Task: estimate the PBE result for MgO (space group Fm-3m) (+2.4% biaxial strain in the (001) plane, other dimensions held).
Answer: computed band gap 4.3 eV
Experimentally, unstrained MgO (rock salt, Fm-3m) has a band gap of 7.7 eV.

Q: What does LDA give for Al4TaTi (space group No. 74)?
A: The N(E) within ~0.4 eV of EF is 0.485 states/eV per atom.

Task: estimate the PBEsol result for rutile GeO2 (space group P42/mnm).
Answer: mean atomic volume 9 Å³ per atom
Experiment gives it a volume of 9.26 Å³/atom (diffraction).

Q: What does PBEsol give for PdPtCo2 (space group No. 47)?
A: The N(E) within ~0.2 eV of EF is 1.162 states/eV per atom, the mean Fermi speed is 3.124 10⁵ m/s, the spin polarization P close to the Fermi level is -67.89 % and the largest single-site spin moment (m_max) is 1.836 μ_B.

Task: estimate the r2SCAN result for Y2InGaN4 (space group No. 123) (remark: doubtful).
Answer: N(E) within ~0.2 eV of EF 0.029 states/eV per atom

Q: What does LDA give for MnBr2 (space group P-1) (on the lattice of CrBr2)?
A: The computed band gap is 1.5 eV.
As measured, MnBr2 (P-3m1) has a band gap of 5.1 eV (film, 2 layers, 1.7 K, scanning tunnelling spectroscopy).

Task: estimate the PET-OMat-S (machine-learned potential) result for Nb3HfCN3 (space group No. 38).
Answer: minimum optical phonon frequency ω_min at the Γ point (imaginary modes negative) 120.6 cm⁻¹

Q: What does PBE+D3(BJ) give for CdI2-type magnesium iodide (space group No. 164) (biaxially strained by -2% in the (0001) plane)?
A: The average electron effective mass is 0.46 m_e.

Q: What does PBE give for AlIn3Sb4 (space group No. 6) (-1% uniaxial deformation along [100])?
A: The computed band gap is 0.0 eV.

Task: estimate the SCAN result for Cr7W6 (space group No. 166) (biaxially strained by -1.5% in the (0001) plane) (remark: doubtful: the average over energy may be far from the value at the Fermi level itself, and can even change the other way).
Answer: N(E) within ~0.4 eV of EF 0.958 states/eV per atom

Task: estimate the PBE+U result for GaInCu2O4 (space group No. 10).
Answer: average electron effective mass 0.41 m_e

Task: estimate the r2SCAN result for calcite-type iron borate (remark: not the ground state).
Answer: largest single-site spin moment (m_max) 4.211 μ_B
Experimentally, it has an ordered moment of 4.7 μB (for Fe, at 77 K).

Task: estimate the PBE+D3(BJ) result for BiScSTe2 (space group R3m).
Answer: mean atomic volume 28 Å³ per atom

Task: estimate the PBEsol result for Ta3Zr2C5 (space group No. 166) (biaxially strained by -3.6% in the (0001) plane).
Answer: N(E) within ~0.2 eV of EF 0.264 states/eV per atom, total energy per atom referenced to zero strain 60.55 meV atom⁻¹ and mean in-plane stress (negative in compression) -24.10 GPa

Task: estimate the rev-vdW-DF2 result for MgSnTe2 (space group No. 187) (P = 2 GPa).
Answer: unit-cell parameter a 4.422 Å, unit-cell parameter c 17.21 Å, crystallographic density Dx 4.538 g/cm3, mean NN distance 2.793 Å, shortest center-to-vertex distance in the Mg coordination polyhedron 2.667 Å and maximum distance from Mg to its first-shell neighbors 2.861 Å

Task: estimate the r2SCAN+D3(BJ) result for vacancy-ordered double perovskite Cs2SnCl6 (space group Fm-3m) (+0.8% uniaxial strain along [001]).
Answer: mean atomic volume 31 Å³ per atom
When unstrained Cs2SnCl6 (Fm-3m) is measured, the volume is 30.97 Å³/atom (diffraction).

Task: estimate the MS2 result for Y2Rb2S3O (space group No. 6).
Answer: mean atomic volume 25 Å³ per atom

Task: estimate the SevenNet-0 (machine-learned potential) result for Ti2ZrN3 (space group No. 139).
Answer: mean atomic volume 11 Å³ per atom

Task: estimate the WC result for ZnMgSeTe (space group No. 25) (biaxially strained by +0.5% in the (001) plane).
Answer: mean atomic volume 28 Å³ per atom

Task: estimate the PBE+D3 result for InSb3SeTe5 (space group Cm) (remark: doubtful: it includes the strain energy of another functional's geometry).
Answer: formation energy per atom -0.1 eV per atom

Task: estimate the r2SCAN result for Ir3Ti3GeSi2 (space group No. 174) (remark: doubtful: it includes the strain energy of another functional's geometry).
Answer: formation energy per atom -1.0 eV per atom

Q: What does r2SCAN give for GaIn3Te4 (space group No. 97) ((001) plane strained biaxially by +3%, remaining dimensions unchanged)?
A: The mean NN distance is 3.027 Å, the shortest center-to-vertex distance in the Te coordination polyhedron is 2.838 Å and the maximum distance from Te to its first-shell neighbors is 2.838 Å.

Q: What does revPBE give for Sn2V2S7Se (space group No. 8) (spin polarization neglected)?
A: The N(E) within ~0.4 eV of EF is 0.532 states/eV per atom.

Q: What does PBEsol give for InBi2ScO6 (space group No. 148)?
A: The c33 is 137.7 GPa, the c44 is 45.60 GPa, the ν (Hill average) is 0.261, the polycrystalline longitudinal sound velocity is 4.697 km s⁻¹, the polycrystalline transverse sound velocity is 2.671 km s⁻¹ and the Debye temperature (elastic) is 364.4 K.

Task: estimate the LAK result for VNb3O8 (space group No. 65).
Answer: magnetic moment 0.3 Bohr magnetons per atom

Task: estimate the r2SCAN+D3(BJ) result for Lu4AlNbO10 (space group Cc) (+3% biaxial strain in the (001) plane).
Answer: computed direct gap Eg,dir 4.043 eV

Q: What does PBE give for Ge2BiSb3S8 (space group C222)?
A: The mean atomic volume is 24 Å³ per atom.

Task: estimate the PBEsol result for SnGe (space group No. 160) (biaxially strained by +0.5% in the (0001) plane).
Answer: unit-cell parameter a 4.338 Å, unit-cell parameter c 42.58 Å, crystallographic density Dx 5.495 g/cm3, mean NN distance 2.632 Å, shortest center-to-vertex distance in the Sn coordination polyhedron 2.633 Å and maximum distance from Sn to its first-shell neighbors 2.759 Å

Task: estimate the PET-OMat-S (machine-learned potential) result for BST50 (BaSrTi2O6) (space group No. 225) ((001) plane strained biaxially by +4.5%, remaining dimensions unchanged).
Answer: total energy per atom referenced to zero strain 54.02 meV atom⁻¹ and mean in-plane stress (negative in compression) 13.49 GPa

Q: What does LDA give for CuO (space group F-43m) (at 1 GPa)?
A: The N(E) within ~0.2 eV of EF is 1.082 states/eV per atom, the mean Fermi speed is 2.970 10⁵ m/s and the H − H(P63/mmc) is -148.6 meV atom⁻¹.

Task: estimate the AM05 result for spinel-type AlFe2O4.
Answer: magnetic moment 1.3 Bohr magnetons per atom

Q: What does PBEsol give for GeSi7 (space group No. 8) (biaxially strained by +1.2% in the (001) plane)?
A: The total energy per atom referenced to zero strain is 3.283 meV atom⁻¹ and the mean in-plane stress (negative in compression) is 2.132 GPa.